{"formula": "ordered Sn0.25Si0.75", "sg": "Pmmn", "case": "-1.5% equibiaxial strain in (010)", "xc": "LDA", "E(ε) − E(0) [meV atom⁻¹]": 5.492, "direction-averaged in-plane stress σ_ip (positive for tension) [GPa]": -2.538}
{"formula": "beta1-Cu3Al", "sg": "Fm-3m", "case": "-1% equibiaxial strain in (111)", "xc": "r²SCAN", "computed E_g [eV]": 0.0}
{"formula": "orthorhombic AgCNS", "sg": "Pnnm", "case": "-3% equibiaxial strain in (001)", "xc": "GGA-PBEsol", "static relative permittivity": 7}
{"formula": "K2SrO2", "sg": "P-3m1", "xc": "SevenNet-l3i5 (machine-learned potential)", "remark": "doubtful: it relaxed to a cell whose proportions differ from the given one's by over 8%; without LO-TO splitting", "top zone-centre optical mode [cm⁻¹]": 372}
{"formula": "VHfS3Se", "sg": "P3m1", "xc": "rVV10", "remark": "without LO-TO splitting", "top zone-centre optical mode [cm⁻¹]": 333}
{"formula": "CsRbPdH2", "sg": "R3m", "xc": "PET-OMat-S (machine-learned potential)", "bulk modulus B [GPa]": 11}
{"formula": "CaAg2Sn", "sg": "Fm-3m", "xc": "LDA (VWN)+SOC", "density of states within about 0.2 eV of the Fermi energy [states/eV per atom]": 0.248}
{"formula": "Ba2AlBiO6", "sg": "Fm-3m", "xc": "GGA-PBEsol", "longitudinal wave velocity of the polycrystalline aggregate [km/s]": 5.897, "polycrystalline shear wave velocity [km/s]": 3.471, "Θ_D (elastic) [K]": 483.1}
{"formula": "GaAl2BP4", "sg": "P3m1", "xc": "RPA@r2SCAN", "enthalpy of formation [eV per atom]": -0.5}
{"formula": "Zn3TeS2", "sg": "I212121", "case": "+3% equibiaxial strain in (001)", "xc": "HISS", "computed minimum direct band gap [eV]": 2.180}
{"formula": "zircon-type lutetium orthovanadate", "xc": "HSE", "computed E_g [eV]": 4.6, "measured": "band gap = 3.76 eV (optical absorption)"}
{"formula": "Mn3Pt", "sg": "Pm-3m", "xc": "GGA-PBEsol", "enthalpy of formation [eV per atom]": -0.1}
{"formula": "LaCS", "sg": "C2/m", "xc": "GGA-PBEsol", "mean atomic volume [Å3/atom]": 21}
{"formula": "In3B2P2As3", "sg": "R3m", "xc": "GGA-PBEsol", "mean atomic volume [Å3/atom]": 21}
{"formula": "HfSc2Au", "sg": "P4/mmm", "xc": "r²SCAN", "remark": "without LO-TO splitting", "top zone-centre optical mode [cm⁻¹]": 193}
{"formula": "ordered AlP0.75As0.25", "sg": "R3m", "case": "P = 4 GPa", "xc": "PET-OMAD-S+D3(BJ) (machine-learned potential)", "mean atomic volume [Å3/atom]": 20}
{"formula": "Al3As2Sb", "sg": "Imm2", "case": "+1.5% equibiaxial strain in (010)", "xc": "r2SCAN+D4", "computed minimum direct band gap [eV]": 1.451}
{"formula": "VGaRu2", "sg": "P4/mmm", "xc": "SevenNet-l3i5 (machine-learned potential)", "mean atomic volume [Å3/atom]": 14}
{"formula": "Ba2SbNbO6", "sg": "C2/m", "xc": "r2SCAN+D3(BJ)-ATM", "remark": "doubtful", "hole effective mass (harmonic mean over directions) [m0]": 0.307}
{"formula": "ZrIn3", "sg": "I4/mmm", "case": "+1.2% equibiaxial strain in (001)", "xc": "LDA", "mean atomic volume [Å3/atom]": 21}
{"formula": "V2Sn", "sg": "I4/mmm", "xc": "GGA-PBEsol", "elastic stiffness coefficient c13 [GPa]": 109.0, "elastic stiffness coefficient c33 [GPa]": 259.3, "elastic stiffness coefficient c44 [GPa]": 97.99, "Poisson's ratio from the Hill-averaged bulk and shear moduli": 0.284, "longitudinal wave velocity of the polycrystalline aggregate [km/s]": 5.840, "polycrystalline shear wave velocity [km/s]": 3.206}
{"formula": "TiTaAlC", "sg": "P63mc", "xc": "LDA", "mean atomic volume [Å3/atom]": 14}
{"formula": "Ta3P5", "sg": "Cmcm", "case": "+3% biaxial strain in the (010) plane", "xc": "PET-MAD-S 1.6 (machine-learned potential)", "E(ε) − E(0) [meV atom⁻¹]": 18.48, "direction-averaged in-plane stress σ_ip (positive for tension) [GPa]": 5.346}
{"formula": "Sr2PtGe", "sg": "Amm2", "xc": "r²SCAN", "mean atomic volume [Å3/atom]": 29}
{"formula": "Y2ZrN3", "sg": "P-3m1", "case": "at 4 GPa", "xc": "HSE12s", "lowest zone-centre optic mode frequency (negative when imaginary) [cm⁻¹]": 141.7}
{"formula": "Y3ScO", "sg": "Pm-3m", "xc": "LDA (VWN)", "density of states within about 0.2 eV of the Fermi energy [states/eV per atom]": 1.238}
{"formula": "uzonite (tetraarsenic pentasulfide)", "xc": "PET-MAD-S 1.6+D3(BJ) (machine-learned potential)", "remark": "without LO-TO splitting", "top zone-centre optical mode [cm⁻¹]": 366}
{"formula": "Zr3Pt3Ge2C", "sg": "I-4m2", "xc": "HSE", "conduction-band effective mass [m0]": 0.23}
{"formula": "HfTiMnIr", "sg": "P4mm", "xc": "LDA", "density of states within about 0.2 eV of the Fermi energy [states/eV per atom]": 0.235, "average v_F [10⁵ m/s]": 4.096}
{"formula": "AuNi7", "sg": "Fm-3m", "xc": "EAM (force field)", "remark": "without LO-TO splitting", "top zone-centre optical mode [cm⁻¹]": 290}
{"formula": "W3Mn", "sg": "Cmmm", "xc": "PET-OMat-S (machine-learned potential)", "mean atomic volume [Å3/atom]": 15}
{"formula": "antimony oxybromide", "sg": "P4/nmm", "xc": "DD-RSH-CAM", "computed E_g [eV]": 2.5}